{"compound": "Ga3AlP2As2", "space_group": "P3m1", "method": "DFT (PBEsol)", "remark": "without LO-TO splitting", "maximum zone-center phonon frequency (no LO-TO splitting) [cm^-1]": 419}
{"compound": "Ti3SeS", "space_group": "Cmcm", "system": "on the lattice of Zr3SeS", "method": "DFT (PBEsol)", "remark": "without LO-TO splitting", "maximum zone-center phonon frequency (no LO-TO splitting) [cm^-1]": 378}
{"compound": "WCdCa2O6", "space_group": "R3", "method": "DFT (PBEsol)", "compression modulus [GPa]": 118}
{"compound": "Hf2Hg3Cs2S8", "space_group": "P-1", "method": "DFT (r2SCAN)", "m_e* [m_0]": 0.50}
{"compound": "InScS2", "space_group": "P63/mmc", "system": "(0001)-plane biaxial strain: -1.5%", "method": "N12", "lowest zone-centre optic mode frequency (negative when imaginary) [cm^-1]": 19.00}
{"compound": "Ca2SrO3", "space_group": "P-3m1", "system": "at 3 gigapascals", "method": "DFT (r2SCAN)", "remark": "without LO-TO splitting", "maximum zone-center phonon frequency (no LO-TO splitting) [cm^-1]": 518}
{"compound": "ordered Sn0.25Ge0.75S", "space_group": "Pm", "system": "(001)-plane biaxial strain: -2.4%", "method": "GW (G0W0@HSE06)", "computed min. direct gap [eV]": 1.385, "lab value": "Sn0.25Ge0.75S (Pnma): smallest direct gap = 1.43 eV (nanostructure, diffuse reflectance)"}
{"compound": "CuAgF6", "space_group": "R-3", "system": "(11-20)-plane biaxial strain: -1.2%", "method": "DFT (PBEsol)", "lowest zone-centre optic mode frequency (negative when imaginary) [cm^-1]": 93.84}
{"compound": "Se2PtS6", "space_group": "C2/m", "method": "PET-OMat-S+D3(BJ) (machine-learned potential)", "atomic volume [A^3/atom]": 20.2}
{"compound": "Rb2GaH5", "space_group": "I4mm", "system": "on the lattice of Rb2AuH5", "method": "HISS", "computed E_g [eV]": 2.43}
{"compound": "KInW2O8", "space_group": "P-3m1", "system": "on the lattice of RbInW2O8", "method": "DFT (r2SCAN)", "remark": "without LO-TO splitting", "maximum zone-center phonon frequency (no LO-TO splitting) [cm^-1]": 1010}
{"compound": "HgCd3S2Te2", "space_group": "P3m1", "system": "at 6 gigapascals", "method": "r²SCAN0", "computed E_g [eV]": 1.50}
{"compound": "Ga3MgSr", "space_group": "I-4m2", "method": "DFT (PBEsol)", "remark": "without LO-TO splitting", "maximum zone-center phonon frequency (no LO-TO splitting) [cm^-1]": 248}
{"compound": "YLa3Ba3O9", "space_group": "R3", "method": "DFT (PBEsol)", "atomic volume [A^3/atom]": 18.7}
{"compound": "Ba2Zn2SiPb", "space_group": "P-6m2", "system": "strained +1.5% in shear between [1-100] and [11-20]", "method": "hybrid DFT (HSE06)", "remark": "without LO-TO splitting", "maximum zone-center phonon frequency (no LO-TO splitting) [cm^-1]": 221}
{"compound": "Zn3Ca2Sr", "space_group": "P4/mmm", "method": "DFT (PBEsol)", "average DOS within approximately ±0.2 eV of the Fermi level [states/eV per atom]": 0.684, "G_VRH [GPa]": 22.35, "Hill Young's modulus E_H [GPa]": 54.91, "elastic stiffness constant C11 [GPa]": 55.56, "elastic stiffness constant C12 [GPa]": 22.47, "elastic stiffness constant C13 [GPa]": 23.34}